Calculated properties

r²SCAN predicts that Ga7BAs8 (Pm) has a volume of 21 Å³/atom.

LDA gives CdS (P3m1) a volume of 24 Å³/atom. Experiment gives CdS (F-43m) a volume of 24.81 Å³/atom (diffraction).

rVV10 gives tungstenite (WS$_2$) (P6$_3$/mmc) a volume of 19 Å³/atom. Measurements on it find a volume of 17.68 Å³/atom (diffraction).

SevenNet-l3i5 (machine-learned potential) predicts that ordered Ge$_{0.25}$Si$_{0.75}$ (P3m1) (P = 4 GPa) has a volume of 20 Å³/atom.

SevenNet-l3i5 (machine-learned potential) predicts that ordered InP$_{0.75}$As$_{0.25}$ (P3m1) has a volume of 27 Å³/atom.

WC predicts that GaAlSb2 (R3m) has a volume of 29 Å³/atom.

Stillinger-Weber (force field) gives ordered Cd$_{0.25}$Zn$_{0.75}$S (P3m1) a volume of 21 Å³/atom.

PET-OMAD-S (machine-learned potential) gives TaInS2 (P-6m2) (+1% uniaxial strain along [1-100]) a volume of 20 Å³/atom.

AM05 gives Ta$_3$VC$_2$ (P6$_3$/mmc) (remark: doubtful) a volume of 13 Å³/atom.

MACE-MPA-0 (machine-learned potential) predicts that cubic perovskite PbZrO$_3$ has a volume of 15 Å³/atom. Experimentally, PbZrO3 (Pbam) has a volume of 14.27 Å³/atom (100 K, diffraction).

LDA gives Fe$_5$Pt$_3$Ni$_2$ (P2/m) a volume of 12 Å³/atom.

MACE-MPA-0 (machine-learned potential) gives In$_3$As$_2$Sb (Imm2) a volume of 32 Å³/atom.

PBEsol+D3 gives orthorhombic ZnSiN$_2$ (Pna2$_1$) ((001) in-plane biaxial strain of -0.5%) a volume of 10 Å³/atom.

GGA-PBE predicts that AlBBi$_2$ (R3m) (P = 3 GPa) has a volume of 26 Å³/atom.

MACE-MPA-0 (machine-learned potential) predicts that AgNiAl$_3$ (R3m) has a volume of 15 Å³/atom.

r²SCAN gives cubic Laves phase LuAl$_2$ a volume of 19 Å³/atom.

rVV10 predicts that rock-salt SnSe (Fm-3m) has a volume of 29 Å³/atom. Measurements on SnSe (Fm-3m) find a volume of 27.27 Å³/atom (diffraction).

PET-MAD-S 1.6 (machine-learned potential) predicts that Cs$_2$PdCuF$_6$ (Fm-3m) has a volume of 15 Å³/atom.

PET-OMat-S (machine-learned potential) predicts that Ge-III has a volume of 22 Å³/atom. Measurements on it find a volume of 20.45 Å³/atom (diffraction).

LDA predicts that RuCoNiSi$_6$ (P3m1) ((0001) in-plane biaxial strain of +0.75%) has a volume of 13 Å³/atom.

CHGNet 0.3.0 (machine-learned potential) gives ordered In$_{0.2}$Al$_{0.2}$Ga$_{0.6}$Sb (Pm) (ε_[001] = +3%, uniaxial) a volume of 31 Å³/atom.

GGA-PBE predicts that ordered Hf$_{0.25}$Zr$_{0.5}$Ti$_{0.25}$O$_2$ (Amm2) has a volume of 11 Å³/atom.

PET-OMat-S (machine-learned potential) predicts that wurtzite GaSb (P63mc) has a volume of 30 Å³/atom.

LDA predicts that wurtzite InAs has a volume of 27 Å³/atom. Experimentally, InAs (F-43m) has a volume of 27.79 Å³/atom (diffraction).